crystal	symmetry	system	method	remark	calculated Eg [eV]	observed
NiAs-type TiS	-	(11-20) facet, 4.8-Å-thick slab	HSE06	-	0.00	-
Ti8C2N3	C2/m	(110) surface, 15.3 Å film	HSE06	-	0.00	-
ZrGe2O6	-	(10-11) film, about 12 Å thick (on the ordered crystal's own axes), with Se for the outermost O	HSE06	-	3.51	-
monoclinic Mg3Zn3S5Se	Cm	-	HSE12	-	3.97	-
rhombohedral Sn3PtS8	R-3m	2D sheet, 2-layer stack	HSE06+D3	-	2.27	-
monoclinic Y4SiPTeSe	P2/m	-	r²SCAN	-	0.00	-
orthorhombic WCrB	Immm	(1 0 0) facet, 6.1-Å-thick slab	HSE06	-	0.00	-
orthorhombic CdVO3	Pnma	(1 0 0) facet, 7.1-Å-thick slab	HSE06	-	2.37	-
Sc4ZrRh5	P4/mmm	-	optB88-vdW	-	0.00	-
triclinic Ni2SeTe2	P-1	(1 0 0) facet, 10.9-Å-thick slab	HSEsol	-	0.00	-
tetragonal CrGeO4	I4_1md	-	HSE06	doubtful	1.11	-
orthorhombic ZrSSe	Pnma	(0 1 0) facet, 3.8-Å-thick slab	r²SCAN	-	1.83	bulk ZrSSe (alloy, P-3m1): band gap 1.32 eV (optical absorption)
tetragonal Co4CuAl5	P4/mmm	(1 0 1) facet, 11.1-Å-thick slab	HSE06	-	0.00	-
Ta2RuCoNi4	Cmmm	-	PBEsol	-	0.00	-
Ag3ZnIn8	Pm-3m	(111) surface, 11.3 Å film	r²SCAN+D4	-	0.00	-
monoclinic Bi3AsSe3	P2_1/m	(0 1 0) facet, 6.3-Å-thick slab	PBEsol	-	0.00	-
rhombohedral KPtF6	R-3	-	N12	-	0.00	-
Cd4AsSe2I	I-42m	(100) surface, 12.4 Å film	r²SCAN	-	1.40	-
WIr3	-	thin film exposing the (100) face, ~9 Å slab cut parallel to {0001} of the hexagonal parent structure, with Rh occupying the outermost Ir sites	HISS	-	0.00	-
LaAgCu	-	thin film exposing the (110) face, with a thickness of about 8 Å, orientation given in the ordered crystal's own axes	HISS	-	0.00	-
orthorhombic SrPbGe	Pnma	-	HSE06	-	0.00	-
orthorhombic LaYIrGa	Amm2	-	HISS	-	0.00	-
CaSn2Te3	P-3m1	(11-20) surface, 6.7 Å film	HSE06	-	0.55	-
tetragonal Mg2Rh3In	P4/mmm	(1 1 0) facet, 4.4-Å-thick slab	HSE06	-	0.00	-
orthorhombic Ti2TaSi6	C222	(0 0 1) facet, 19.6-Å-thick slab	HSE06	-	0.00	-
monoclinic MnFeCo3PtNi2	P2/m	-	WC	-	0.00	-
ZrTaC	C2/m	(110) surface, 12.1 Å film	HSE06	-	0.00	-
triclinic Al5InGa2Sb4As4	P1	-	PBEsol	doubtful: the gap is so narrow that the bands may be crossed or inverted	0.08	-
tetragonal V3Al	P4/mmm	-	SOGGA	-	0.00	V3Al (phase not stated): band gap 0 eV (a metal, no gap)
monoclinic LiCa2NSe	C2/m	-	HSE06	-	1.86	-
tetragonal Fe2TlSe2	I4/mmm	-	TM	-	0.00	-
orthorhombic TiNb3Ga2	Cmmm	(1 0 0) facet, 10.7-Å-thick slab	HSE06	-	0.00	-